DFT results

ZrSiS (space group P4/nmm) by MACE-MPA-0+D3(BJ) (machine-learned potential) => K0 161 GPa [experiment: bulk modulus 141 GPa (tetragonal PbFCl-type, high-pressure synchrotron XRD)]
Sn2GeSi5 (space group Cm) by GFN1-xTB (tight binding) => K0 53 GPa
Ti (space group Fm-3m) by PBE => K0 107 GPa [experiment: Ti (α (hcp), P63/mmc): bulk modulus 108.4 GPa (293 K)]
YSc2In2N5 (space group Cmcm) by SevenNet-l3i5 (machine-learned potential) => K0 165 GPa